DFT results

| Formula | Space group | System | lab value | Functional | Remark | Result |
|---|---|---|---|---|---|---|
| InGaN2 | Cm | - | In0.5Ga0.5N (alloy, wurtzite, P63mc): band gap = 1.75 eV (film, 295 K, optical absorption) | r²SCAN+D3(BJ) | - | theoretical energy gap 0.84 eV |
| K2FeNb5O15 | Cmmm | - | - | r2SCAN | - | total magnetic moment per atom 0.22 Bohr magnetons per atom |
| tetragonal Mo2CuNiAl8 intermetallic | P4/mmm | - | - | r2SCAN | - | average DOS within approximately ±0.4 eV of the Fermi level 0.179 states/eV per atom |
| orthorhombic ordered In0.5Al0.5As0.5Sb0.5 | Pmm2 | - | - | HSE06 | - | theoretical Eg^dir 0.695 eV |
| tin zinc selenide (SnZnSe2) | - | two-dimensional (2D) nanosheet | - | LDA | - | hole effective mass (harmonic mean over directions) 0.765 m₀ |
| PtNi3Si4 | R3 | - | - | PBEsol | - | formation enthalpy -0.43 eV per atom |
| ZrSSe | P-3m1 | on the lattice of SnSSe | - | PBE+D3(BJ) | - | mean NN distance 2.637 angstrom; mean bond length between the Zr site and its 6 nearest neighbours 2.637 angstrom |
| trigonal aluminum yttrium oxide (AlYO3) | P3m1 | - | - | MS2 | - | hole effective mass (harmonic mean over directions) 1.314 m₀ |
| monoclinic Fe2MnNi intermetallic | P2/m | - | - | PBE | not the ground state | formation enthalpy 0.10 eV per atom |
| ScPS4 | I-4 | - | - | PBEsol | - | theoretical energy gap 1.17 eV |
| monoclinic ordered K0.5Na0.5Pt2Se1.5S1.5 | Cm | +0.8% (001) biaxial strain | - | PBE | - | elastic strain energy 0.784 meV per atom; mean in-plane stress σ∥ (positive = tensile) 0.752 GPa |
| monoclinic magnesium cadmium zinc oxide (MgCdZnO3) | Cm | under an applied pressure of 8 GPa | - | PET-OMat-S (machine-learned potential) | - | mean atomic volume 12.9 Å^3/atom |